First-principles data

Formula  Symmetry  System  measured  Method  Atomic volume [Å³/atom]
KMgBr3  Pm  -  -  DFT (r2SCAN)  33.8
Mn2Rh2Al  I4/mmm  -  -  DFT (r2SCAN)  13.8
tetraphosphorus octoxide  C2/c  -  -  DFT (r2SCAN)  14.4
Li2InGaS4  Pc  -  -  r2SCAN+rVV10  21.1
Cu2ZrF10  P-6m2  -  -  DFT (r2SCAN)  13.4
Li4GeO3(O2)  Pm  -  -  DFT (r2SCAN)  8.4
NaRu2O4  P-1  -  -  r2SCAN+rVV10  12.1
Ca2Lu3P4  R-3m  -  -  r2SCAN+rVV10  24.7
sodium sulphide  C2/c  -  Na2S (Fm-3m): volume 23.39 Å³/atom (diffraction)  DFT (r2SCAN)  22.8
In2Ti3TeO12  C2  -  -  DFT (r2SCAN)  11.4
Nb5NiAuAl  Fmmm  -  -  DFT (r2SCAN)  16.8
Y13Ni6  Im-3  -  -  DFT (r2SCAN)  25.6
LiNiZnSi  F-43m  -  -  DFT (r2SCAN)  11.6
diyttrium carbide electride  -  -  volume 22.71 Å³/atom (diffraction)  DFT (PBE)  23.1
TlF  Fm-3m  no spin  TlF (Pma2): volume 20.52 Å³/atom (diffraction)  r2SCAN+U  21.6
ordered Cs0.5Na0.5F  P4/nmm  -  -  DFT (r2SCAN)  19.6